## SnSi2O6 [C2/c]
HSE06 hybrid DFT results
theoretical direct gap Eg^dir: 5.33 eV

## MgGeTeO6 [P-31c, trigonal]
HSE06 hybrid DFT results
theoretical direct gap Eg^dir: 4.88 eV

## MgSn2O3 [Cmcm]
HSE06+D3 results
theoretical direct gap Eg^dir: 1.50 eV
theoretical fundamental gap including spin–orbit effects: 1.13 eV
theoretical density: 5.61 g/cm^3
energy relative to competing phases: 154 meV per atom

## TaGaO4 [C2/m, monoclinic]
HSE06 hybrid DFT results
theoretical direct gap Eg^dir: 6.13 eV
theoretical fundamental gap including spin–orbit effects: 5.82 eV
expt.: TaGaO4 (P2/c): band gap 4.61 eV (powder, diffuse reflectance)

## Be4NaP3 [R-3m, rhombohedral]
HSE06 hybrid DFT results
theoretical direct gap Eg^dir: 2.69 eV
theoretical density: 2.20 g/cm^3
energy relative to competing phases: 27 meV per atom

## Ag2CuSbO4 [P1]
HSE06 hybrid DFT results
theoretical direct gap Eg^dir: 1.27 eV
theoretical fundamental gap including spin–orbit effects: 0.66 eV
theoretical density: 6.30 g/cm^3
energy relative to competing phases: 246 meV per atom

## CdMgTeS [R3m, rhombohedral]
HSE06 hybrid DFT results
theoretical direct gap Eg^dir: 1.61 eV
theoretical fundamental gap including spin–orbit effects: 1.30 eV

## SnZnAsP [I2_12_12_1, orthorhombic]
r2SCAN meta-GGA results
theoretical direct gap Eg^dir: 0.73 eV

## AgAl5S8 [P-4]
HSE06 hybrid DFT results
theoretical direct gap Eg^dir: 3.05 eV

## ordered Mg0.5Cd0.5Se [Pna2_1, orthorhombic]
HSE06 hybrid DFT results
theoretical direct gap Eg^dir: 2.59 eV

## Ag2CuSbS4 [I-42m]
HSE06 hybrid DFT results
theoretical direct gap Eg^dir: 0.68 eV

## AgZn2InTe4 [I-42m]
HSE06 hybrid DFT results
theoretical direct gap Eg^dir: 1.47 eV
theoretical fundamental gap including spin–orbit effects: 1.19 eV
theoretical density: 5.69 g/cm^3
energy relative to competing phases: 9 meV per atom

## Sb3O4Cl [P2/c, monoclinic]
HSE06 hybrid DFT results
theoretical direct gap Eg^dir: 4.03 eV

## Ag2TeS3 [Cc]
HSE06 hybrid DFT results
theoretical direct gap Eg^dir: 2.27 eV

## CrP2O7 [P21]
HSE06 hybrid DFT results
theoretical direct gap Eg^dir: 2.11 eV

## TaZn2N3 [Cmc2_1, orthorhombic]
HSE06 hybrid DFT results
theoretical direct gap Eg^dir: 3.67 eV
theoretical fundamental gap including spin–orbit effects: 3.58 eV
theoretical density: 7.71 g/cm^3
energy relative to competing phases: -66 meV per atom
expt.: TaZn2N3 (alloy, P63mc): band gap 2.4 eV (film, UV-Vis absorption)

## GaCd2AgS4 [Pmn2_1, orthorhombic]
HSE06 hybrid DFT results
theoretical direct gap Eg^dir: 2.23 eV
expt.: optical gap 2.15 eV (orthorhombic, 300 K)

## ZnCdTeSe [R3m, rhombohedral]
HSE06+D3 results
theoretical direct gap Eg^dir: 1.72 eV
theoretical density: 5.78 g/cm^3
energy relative to competing phases: 32 meV per atom

## TiK2F6 [P-3m1, trigonal]
r2SCAN+U+rVV10 results
theoretical direct gap Eg^dir: 5.56 eV

## TbTiO3F [P21/c]
HSEsol results
remark: 4f levels left out
theoretical direct gap Eg^dir: 5.06 eV

## Ta2Ca4O9 [P-3c1, trigonal]
HSE06 hybrid DFT results
theoretical direct gap Eg^dir: 6.29 eV

## RbLaS4 [P4/nbm]
HSE06 hybrid DFT results
theoretical direct gap Eg^dir: 2.75 eV
theoretical density: 3.68 g/cm^3
energy relative to competing phases: 17 meV per atom

## Zn3Sr2O5 [Immm, orthorhombic]
HSE06 hybrid DFT results
theoretical direct gap Eg^dir: 2.63 eV
theoretical fundamental gap including spin–orbit effects: 2.00 eV
theoretical density: 5.78 g/cm^3
energy relative to competing phases: 95 meV per atom

## LiBa4CuO10C2 [I-42m, tetragonal]
HSE06 hybrid DFT results
theoretical direct gap Eg^dir: 3.46 eV
theoretical density: 5.26 g/cm^3
energy relative to competing phases: -8 meV per atom

## BaCaGa4O8 [Imm2]
HSEsol results
theoretical direct gap Eg^dir: 4.94 eV
theoretical density: 5.09 g/cm^3
energy relative to competing phases: -6 meV per atom

## wurtz-stannite ZnCu2GeTe4
HSE06 hybrid DFT results
theoretical direct gap Eg^dir: 0.64 eV

## Zr3SiO8 [P-43m, cubic]
HSE06 hybrid DFT results
theoretical direct gap Eg^dir: 5.63 eV
theoretical fundamental gap including spin–orbit effects: 5.59 eV

## InAs [P4_2/mnm, tetragonal]
HSE06 hybrid DFT results
theoretical direct gap Eg^dir: 0.55 eV
theoretical fundamental gap including spin–orbit effects: 0.43 eV
expt.: InAs (F-43m): band gap 0.36 eV (300 K); InAs (cubic, F-43m): band gap 0.36 eV (300 K)

## InMg2SbO6 [R3, rhombohedral]
HSE06 hybrid DFT results
theoretical direct gap Eg^dir: 4.16 eV

## Nb2Te9 [P-1]
HSE06 hybrid DFT results
theoretical direct gap Eg^dir: 1.02 eV

## ZrSi2O6 [C2/c, monoclinic]
HSE06 hybrid DFT results
theoretical direct gap Eg^dir: 6.96 eV
theoretical density: 3.49 g/cm^3
energy relative to competing phases: 48 meV per atom

## KGd2CuSe4 [Cmcm]
HSE06 hybrid DFT results
theoretical direct gap Eg^dir: 1.90 eV